Calculations on Mg₃SiB₄ in P6̄m2, #187 with r2SCAN meta-GGA yield a bulk modulus B_0 of 121 GPa.
Calculations on Bi₅Sb₃S₁₂ in R3, #146 with HSE06 hybrid DFT yield a calculated bandgap of 2.40 eV.
With Boltzmann equation in r²SCAN+rVV10, we obtain for CdIn₂SiAs₄ in I4̄2m, #121 a max/min LTC anisotropy at 300 K (DFT-r2SCAN + BTE) of 1.14, a minimum principal component of κ_ph(300 K) from the BTE at the r²SCAN level of 7.85 W/(m·K), a mean relative phonon linewidth at 300 K (dispersion-corrected r2SCAN) of 0.9 % and an average κ_L at 300 K (BTE, r2SCAN) of 8.56 W/(m·K).
With r²SCAN+rVV10, we obtain for BiWSe₂ in P6̄m2, #187 a current spin polarization (I_maj − I_min)/(I_maj + I_min) of 0.00 %, a v_F (rms) of 11.34 10⁵ m/s, a lowest intraband plasma frequency over all polarization directions of 1.15 eV, a ρλ figure of merit of 20.4 10⁻¹⁶ Ω m², a minimum ρλ over the transport axes of 14.0 10⁻¹⁶ Ω m² and a worst-axis ρλ product of 231.7 10⁻¹⁶ Ω m².
With HSE06 hybrid DFT, we obtain for fergusonite LaNbO4 in C2/c a calculated minimum vertical gap between the valence and conduction bands of 5.43 eV. As measured, LaNbO4 (C2/c) has a band gap of 4.35 eV (monoclinic fergusonite, powder, UV-vis diffuse reflectance).
Calculations on Al9O12(NO2)F2 in P-1 with r²SCAN+rVV10 yield a magnetization M of 0.00 μB/atom.
With optB86b-vdW, we obtain for AgBiTi₂O₆ in R3, #146 a mean atomic volume of 11.9 Å3/atom.
Calculations on zinc-blende InAs in F-43m with rev-vdW-DF2 yield a mass per unit volume of 5.43 g/cc and an E_hull (compound itself excluded from the hull) of -169 meV per atom. When it is measured, the density is 5.68 g/cm³ (300 K).
With r2SCAN meta-GGA, we obtain for the (010) surface plane of Be₃AlPSe₃ in Pmc2₁, #26 a surface formation energy of 0.36 J/m2.
With r2SCAN meta-GGA, we obtain for Hf₅Ge₃C in P6₃/mcm, #193 a bulk modulus B_0 of 154 GPa.
With the Bethe-Salpeter equation (on r²SCAN's bands), we obtain for CsZnSb in I4/mmm an E_b^BSE (lowest singlet exciton) of 0.785 eV, an energy of the first non-dark singlet exciton relative to the lowest singlet of 785 meV and an E(S_1) − E(T_1) of 58.3 meV.
Calculations on the (110) surface plane of KNaAl₂Te₄ in P4/mcc, #124 with r²SCAN+rVV10 yield an ionization potential of 3.78 eV.
With r2SCAN meta-GGA, we obtain for YWN3 in Pnma a mass per unit volume of 7.04 g/cc, an E_hull (compound itself excluded from the hull) of -27 meV per atom and a cohesive energy per atom of 6.51 eV/atom.
Calculations on pyrite-type tin dioxide in Pa3̄, #205 with HSE06 hybrid DFT yield a calculated minimum vertical gap between the valence and conduction bands of 2.79 eV, a mass per unit volume of 7.61 g/cc and an E_hull (compound itself excluded from the hull) of 115 meV per atom. In experiments on SnO2 (P42/mnm), the band gap is 3.5 eV (approximate). In experiments on SnO2 (cassiterite, P42/mnm), the density is 6.993 g/cm³.
With HSE06 hybrid DFT, we obtain for NO2F in Cmc21 a calculated bandgap of 6.60 eV.
With r2SCAN meta-GGA, we obtain for the (110) surface plane of CsNaV₂O₆ in C2/c, #15 a surface formation energy of 0.21 J/m2.
With r²SCAN, from the Fermi surface, we obtain for Zr₃TaC₄ in Pm3̄m, #221 an average plasma frequency ω_p of 5.03 eV.
With r2SCAN meta-GGA, we obtain for Pt2GeO6 in Pnnm a calculated bandgap of 1.04 eV.
With r2SCAN meta-GGA, we obtain for the (311̄) surface plane of Sc₂Mo₂C₃ in C2/m, #12 a surface formation energy of 1.77 J/m2.
Calculations on SrAl₂GeO₆ in P2₁/c, #14 with r2SCAN meta-GGA yield a heat of formation of -2.89 eV/atom.
With r²SCANh, we obtain for La₄MgW₈O₂₇ in P3̄c1, #165 a mean atomic volume of 13.1 Å3/atom.
With r²SCAN, from the optical spectrum, we obtain for Ba₅Bi₆O₁₈ in R3, #146 a Drude plasma energy ħω_p of 2.35 eV.
Calculations on Y₃Ga₃Cr₂O₁₂ in Ia3̄d, #230 with r2SCAN meta-GGA yield a bulk modulus B_0 of 177 GPa.
Calculations on Cu6Zn2Al in Immm with DFT (PBEsol) yield a line resistivity at 8 nm linewidth and 300 K (square cross-section) of 11.4 μΩ cm.